DFT results

formula & symmetry & case & experimental value & theory & remark & result \\
\hline
monoclinic AlPSe$_4$ & C2 & neutral aluminum vacancy (VAl), 36 atoms per supercell, pure elements as reference & - & r2SCAN+D3(BJ) & - & formation energy 4.07 eV \\
tetragonal ZrTi$_2$CN$_2$ & I4/mmm & substitutional iron impurity at the titanium site (FeTi), 1 of 10 replaced & - & DFT-PBEsol & - & density of states within about 0.4 eV of the Fermi level 0.362 states/eV per atom; spin polarisation near the Fermi level -7.01 %; net spin moment of the cell 3.257 μB; largest spin moment on one atom 2.921 μB \\
trigonal ordered Ge$_{0.75}$Sn$_{0.25}$ & P3m1 & substitutional aluminum impurity at the germanium site (AlGe) (next to 1 Ge and 3 Sn), 1 of 27 replaced & - & DFT-PBE & - & lattice constant a 4.210 Å; lattice constant c 7.007 Å; mean distance from the doped site to its 4 nearest neighbours 2.597 Å; change in volume per atom 0.060 % \\
orthorhombic ReMoNb$_2$S$_8$ & Pmm2 & - & - & r2SCAN+rVV10 & - & density 5.402 g/cm³; mean distance to the nearest neighbour 2.425 Å; lattice constant a 3.279 Å; lattice constant b 12.06 Å; lattice constant c 5.630 Å; mean distance from Nb to its 6 nearest neighbours 2.457 Å \\
triclinic ordered Si$_{0.5}$Ge$_{1.5}$COS & P1 & - & - & DFT (LDA) & doubtful: it includes the strain energy of another functional's geometry & energy of mixing from Ge2COS and Si2COS in the Cc structure -11.15 meV/atom \\
Bi$_2$OS$_2$ & - & sheet & - & DFT-r2SCAN & - & ionization potential 5.18 eV \\
monoclinic Al$_2$Ga$_3$InN$_6$ & Pm & - & - & DFT-r2SCAN & - & lattice constant a 5.566 Å; lattice constant b 3.207 Å; lattice constant c 7.885 Å \\
CoCu2 & I4/mmm & (100) surface, 6.1 Å film & - & DFT-PBEsol & - & mean distance to the nearest neighbour 2.388 Å; distance between the film's outermost nuclei 4.842 Å; shortest distance between two atoms 2.248 Å \\
hexagonal MoTaTe$_4$ & P-6m2 & neutral interstitial oxygen atom (O$_{i}$), 24 atoms per supercell, pure elements as reference & - & DFT-PBE & doubtful: it includes the strain energy of another functional's geometry & formation energy -1.98 eV \\
cubic Sn$_3$TiBa$_4$O$_{12}$ & Im-3m & - & - & MACE-MPA-0 (machine-learned potential) & - & transverse speed of sound in a polycrystal 3.601 km/s; elastic Debye temperature 490.8 K \\
HfPtS2Se2 & Pm & neutral Pt-on-S antisite (next to 1 Hf and 2 Pt), 24-atom cell & - & rev-vdW-DF2 & - & calculated widest gap near the Fermi level 0.518 eV; calculated gap between filled and empty levels 0.518 eV \\
rhombohedral Cs$_2$O(11-20) & R-3m & 6.4-Å-thick slab & Cs2O (R-3m): electron affinity = 0.6 eV (approximate) & DFT-r2SCAN & - & electron affinity 1.28 eV \\
cubic GaSb & - & neutral antimony vacancy (VSb), calculated in a cell of 32 atoms & - & DFT-PBEsol & - & mean outward shift of the defect site's first shell of neighbours -0.589 Å; largest shift of a host atom 0.746 Å \\
In2TeSe & R3m & Zn substituting for In (next to 1 In and 3 Te), under -4.5% of biaxial strain in the (0001) plane (on the ordered crystal's own axes), 12.5% Zn & - & DFT (LDA) & doubtful & net spin moment of the cell 0.000 μB; largest spin moment on one atom 0.000 μB \\
monoclinic WNbGe$_2$Si$_2$(100) & C2/m & 12.2-Å-thick slab & - & DFT-PBEsol & - & work function 4.28 eV \\
cubic HgTe & F-43m & - & volume = 33.70 Å³/atom (diffraction) & DFT-PBEsol & - & volume 34.6 Å³ per atom \\